Benchmark for AgTaS3 (Cmcm)

Volume: calculated: rev-vdW-DF2 18.48 Å³/atom; BEEF-vdW 19.26 Å³/atom; PBE 18.89 Å³/atom; MACE-MPA-0 (machine-learned potential) 18.89 Å³/atom; PBEsol 17.9 Å³/atom; vdW-DF3-opt2 18.38 Å³/atom; HSE06 18.68 Å³/atom; r²SCAN 18.63 Å³/atom; r2SCAN+rVV10 18.35 Å³/atom; r2SCANh 18.6 Å³/atom; PET-OMat-S (machine-learned potential) 18.85 Å³/atom; PET-OMAD-S (machine-learned potential) 17.89 Å³/atom | expt.: 18.39 Å³/atom (diffraction)